Calculated properties

According to r2SCAN, Gd<sub>2</sub>Cu<sub>2</sub>Cd (space group P4/mbm, No. 127) has a calculated density of 8.56 g cm⁻³, an E<sub>hull</sub> (compound itself excluded from the hull) of 10 meV/atom, an E<sub>coh</sub> of 3.64 eV atom⁻¹ and an electronic density of states at the Fermi level N(E<sub>F</sub>) of 0.73 per eV per atom.
At the r²SCAN+U level, CoThI<sub>5</sub>Br (space group P-1, No. 2) shows a cell volume per atom of 42.2 Å³/atom.
According to r²SCAN+rVV10, CsCaCl<sub>3</sub> (space group P6<sub>3</sub>/mmc, No. 194) has a magnetic moment per atom of 0.00 Bohr magnetons per atom.
At the r²SCAN+rVV10 level, half-Heusler FeZrTe shows a magnetic moment per atom of 0.00 Bohr magnetons per atom.
According to r2SCAN, La<sub>3</sub>Al (space group I-4, No. 82) has a maximum on-site magnetic moment of 0.11 μB, a saturation magnetic polarisation J<sub>s</sub> of 0.03 T, a modulus of the electron spin polarization P(E<sub>F</sub>) of 2 % and a magnetic energy difference ΔE = E<sub>other</sub> − E<sub>FM</sub> (lowest-energy other order) of 11 meV per magnetic atom.
At the PBE level, VGeSi (space group Pnma, No. 62) shows a cell volume per atom of 14.6 Å³/atom.
According to r2SCAN, FeIr (space group P4/nmm, No. 129) has a ΔE<sub>f</sub> of -0.06 eV atom⁻¹.
According to r²SCAN+rVV10, CoB<sub>2</sub>O<sub>3</sub>F<sub>2</sub> (space group Cm, No. 8) has a calculated density of 3.60 g cm⁻³, an E<sub>hull</sub> (compound itself excluded from the hull) of 7 meV/atom and an E<sub>coh</sub> of 5.94 eV atom⁻¹.
According to r²SCAN+U, CsMnCl<sub>4</sub> (space group R-3, No. 148) has a magnetic moment per atom of 0.67 Bohr magnetons per atom.
At the r2SCAN level, NaIn<sub>2</sub> (space group Fd-3m, No. 227) shows a ΔE<sub>f</sub> of -0.16 eV atom⁻¹.
At the r2SCAN level, Na2Fe3O6 (space group P-1) shows a maximum on-site magnetic moment of 3.83 μB, a saturation magnetic polarisation J<sub>s</sub> of 0.00 T and a magnetic energy difference ΔE = E<sub>other</sub> − E<sub>FM</sub> (lowest-energy other order) of -90 meV per magnetic atom.
According to r²SCAN+U, RbCr<sub>2</sub>F<sub>6</sub> (space group C2, No. 5) has a cell volume per atom of 17.4 Å³/atom.
At the r2SCAN level, MnCr2Se4 (space group Fd-3m) shows a bipolar splitting energy of 0.00 eV.
At the r²SCAN+rVV10 level, HfTiN<sub>2</sub>Cl<sub>2</sub> (space group P2/m, No. 10) shows a calculated density of 5.66 g cm⁻³, an E<sub>hull</sub> (compound itself excluded from the hull) of 28 meV/atom and an E<sub>coh</sub> of 5.98 eV atom⁻¹.
According to LDA, Li2Ni7Si3 (space group I4/mmm) has a magnetic moment per atom of 0.00 Bohr magnetons per atom.
At the r²SCAN+rVV10 level, Tl<sub>4</sub>SnTe<sub>3</sub> (space group R-3m, No. 166) shows a cell volume per atom of 34.8 Å³/atom. In the lab, Tl4SnTe3 (I4/mcm) shows a volume of 31.84 Å³/atom (diffraction).
According to r²SCAN+rVV10, GdO(OH) (space group P6<sub>3</sub>mc, No. 186) has a calculated density of 7.17 g cm⁻³ and an E<sub>coh</sub> of 5.75 eV atom⁻¹.
At the r2SCAN level, HfO<sub>2</sub> (space group P2<sub>1</sub>2<sub>1</sub>2, No. 18) shows a cell volume per atom of 10.9 Å³/atom. In the lab, HfO2 (P21/c) shows a volume of 11.53 Å³/atom (diffraction).
According to r2SCAN, Rh2O3 (space group Pbcn) has a ΔE<sub>f</sub> of -0.89 eV atom⁻¹. When Rh2O3 (phase not stated) is measured, the formation enthalpy is -91.5 kcal/mol (298 K).
According to PBE, CsAlO<sub>2</sub> (space group P6<sub>3</sub>mc, No. 186) has a calculated density of 4.41 g cm⁻³ and an E<sub>coh</sub> of 5.03 eV atom⁻¹.
According to r²SCAN+U, Al3CrO6 (space group R-3c) has a ΔE<sub>f</sub> of -3.12 eV atom⁻¹.
At the r2SCAN level, Na<sub>2</sub>Hg<sub>3</sub>F<sub>12</sub> (space group P-1, No. 2) shows a cell volume per atom of 15.0 Å³/atom.
According to r2SCAN, La<sub>3</sub>Mn<sub>4</sub>Al<sub>4</sub> (space group I4/mmm, No. 139) has a calculated density of 4.87 g cm⁻³, an E<sub>hull</sub> (compound itself excluded from the hull) of 43 meV/atom, an E<sub>coh</sub> of 3.83 eV atom⁻¹ and an electronic density of states at the Fermi level N(E<sub>F</sub>) of 0.40 per eV per atom.
According to r2SCAN, Li<sub>2</sub>AgAsSe<sub>4</sub> (space group Pmn2<sub>1</sub>, No. 31) has a cell volume per atom of 24.4 Å³/atom.
At the r2SCAN level, HfAuIn (space group F-43m) shows a cell volume per atom of 22.1 Å³/atom.
According to r²SCAN+rVV10, LiBe2(BO3)Cl2 (space group C2) has a modulus of rigidity of 28.4 GPa and a modulus of elasticity of 71.6 GPa.
According to r²SCAN+rVV10, CsNiCl<sub>3</sub> (space group P6<sub>3</sub>/mmc, No. 194) has a calculated band gap of 2.55 eV. In the lab, CsNiCl3 (P63/mmc) shows an optical gap of 3.51 eV (powder, diffuse reflectance).
According to HSEsol, K<sub>2</sub>BeAs<sub>2</sub> (space group C2/c, No. 15) has a cell volume per atom of 25.9 Å³/atom.
According to r²SCAN+U, CuMnF4 (space group I4/mcm) has a calculated density of 4.78 g cm⁻³ and an E<sub>hull</sub> (compound itself excluded from the hull) of -5 meV/atom.
According to r2SCAN, LiCoPdF<sub>6</sub> (space group P4<sub>2</sub>nm, No. 102) has a largest altermagnetic band splitting of 0.21 eV, an average altermagnetic (AM) splitting of opposite-spin bands of 0.038 eV and a stabilization energy of the best altermagnetic state over the best non-altermagnetic state of 0.0 meV per magnetic atom.
According to PBEsol+U+V, Pb<sub>2</sub>FeWO<sub>6</sub> (space group P2<sub>1</sub>/c, No. 14) (element: Fe) has an average Hubbard interaction ⟨U⟩ by the linear-response (LR) method of 7.85 eV, a metal–ligand Hubbard ⟨V⟩ (LR) of 1.04 eV and a PBEsol+U+V d-orbital weight at the VBM of 22 %.
At the r²SCAN+U level, CrGeO<sub>3</sub>(OH) (space group Pm, No. 6) shows a calculated density of 5.27 g cm⁻³ and an E<sub>hull</sub> (compound itself excluded from the hull) of 27 meV/atom.